Calculated properties

Formula	Symmetry	System	lab value	Theory	Result
InSbSTe₂	R3m	-	-	PET-OMat-S+D3(BJ) (machine-learned potential)	minimum optical phonon frequency ω_min at the Γ point (imaginary modes negative) 47.83 cm-1
Sc₃AlN₄	C2/m	(010) face, 4.6-Å-thick slab	-	HSEsol	electron affinity (EA) 2.77 eV
K₄PtNiH₄	P4/mmm	(110) face, 5.7-Å-thick slab	-	HSEsol	computed minimum direct band gap 1.240 eV
In₃TeSeS	P3m1	(112̄0) face, 4.1-Å-thick slab	-	PET-OMat-S (machine-learned potential)	surface energy 0.12 J m-2
TeSe₂	P4₃2₁2	neutral Te_Se defect, 24-atom supercell	-	HSE06@PBE	computed largest spacing between adjacent energy levels near the Fermi level 0.869 eV; computed occupied-unoccupied gap 0.869 eV
Sn₄As₃	R3̄m	(101̄1) face, 7.2-Å-thick slab	-	DFT-PBE	work function φ 4.33 eV
Li2AlBS4	I-4	-	-	DFT-PBEsol	orientationally averaged effective hole mass (harmonic average) 0.562 mₑ; highest Γ-point phonon frequency of the simulation cell 654.1 cm-1
corundum-type In₂O₃	R3̄c	(0001) face, 9.7-Å-thick slab	bulk In2O3 (bixbyite, Ia-3): band gap 2.9 eV	PBE0@PBE	computed minimum direct band gap 3.522 eV
LuGaB₄	Cmmm	-	-	DFT-r2SCAN	volume per atom 10.1 Å^3/atom
InGaPAs	Cm	-	-	PET-MAD-S 1.6 (machine-learned potential)	volume per atom 24.1 Å^3/atom
hcp Ag	P6₃/mmc	(0001) face, 14.4-Å-thick slab	Ag (Fm-3m): work function 4.74 eV	LDA+SOC	work function φ 4.83 eV
HfZr2N3	P-3m1	neutral Hf-on-Zr antisite (site 2 of 2), 36-atom cell	-	DFT-PBE	mean radial displacement of the defect's first coordination shell (positive outward) -0.022 Å; maximum host-atom displacement Δr_max 0.023 Å
Hf₂SnSiO₈	I4̄m2	In_Si defect, 1/4 substitution	-	revTPSS	total magnetic moment per cell 1 μB; max. atomic spin moment m_s 0.094 μB
orthorhombic GeS	Pnma	2D form, 2 ML	GeS (orthorhombic layered, Pnma): ionisation energy 5.74 eV (XPS)	rev-vdW-DF2	IP 5.11 eV
NbO	Pm-3m	(110) surface, 7.9 Å film	-	DFT-PBEsol	work function φ 3.40 eV
BaHfO₂	R3m	(112̄0) face, 7.3-Å-thick slab	-	SevenNet-0 (machine-learned potential)	surface energy -0.06 J m-2